Computed values

Crystal	Space group	System	observed	Theory	Remark	Result
BaYPd2Al4	Amm2	-	-	rVV10	-	volume 22 A^3/atom
SnGeSi4	Cm	-	-	PET-OMat-S (machine-learned potential)	-	E_f 0.1 eV atom⁻¹
zinc-blende ZnSe	F-43m	-	volume = 22.55 Å³/atom (diffraction)	r²SCAN	-	volume 23 A^3/atom
Pd2Au2Zn	I4/mmm	-	-	optB88-vdW	-	volume 16 A^3/atom
CaMgZn2Al	I-4m2	-	-	PET-MAD-S 1.6 (machine-learned potential)	without LO-TO splitting	ω_max(Γ) 279 cm^-1
Cu2SbTe	P-6m2	-	-	HSE06	doubtful	average Fermi velocity 8.985 10⁵ m/s
YSc2In3Se6	C2/m	-	-	PBEsol	doubtful: it relaxed to a cell whose proportions differ from the given one's by over 8%	transverse wave speed c_T in a polycrystalline solid 2.221 km/s; Debye temperature from elastic constants 250.5 K
Cu5ZnAl2	Cmmm	-	-	rMS-RPBEl	-	N(E) within ~0.2 eV of E_F 0.206 states/eV per atom
CoAuSn4	P4/mmm	-	-	mBEEF	-	N(E) within ~0.2 eV of E_F 0.419 states/eV per atom
L12 Cu3Ag	Pm-3m	-	-	OFR2	-	volume 13 A^3/atom
HP-clinoenstatite magnesium metasilicate	-	ε_biax = -1.5% in the (001) plane	-	PET-OMat-S (machine-learned potential)	-	softest optical mode frequency at q = 0 (negative if unstable) 157.2 cm^-1
SnZn3Te4	P-43m	-	-	HSE06	-	softest optical mode frequency at q = 0 (negative if unstable) 36.02 cm^-1
AgHfVO5	C2/c	-	-	HSE06	-	calculated E_g^dir 3.691 eV
Ca2NiPd	Fm-3m	-	-	PBEsol	-	N(E) within ~0.2 eV of E_F 0.424 states/eV per atom; average Fermi velocity 4.192 10⁵ m/s; VRH shear modulus G 20.81 GPa; modulus of elasticity (Hill average) 55.92 GPa; C11 75.67 GPa; C12 51.35 GPa
InGa2Al2As5	Cm	-	-	GW (G0W0@HSE06)	-	calculated E_g 1.9 eV
Ba2LaZrO6	C2/m	-	-	r²SCAN	-	shortest bond length from Zr to its first coordination sphere 2.100 Å; first-shell Zr bond distance (max.) 2.109 Å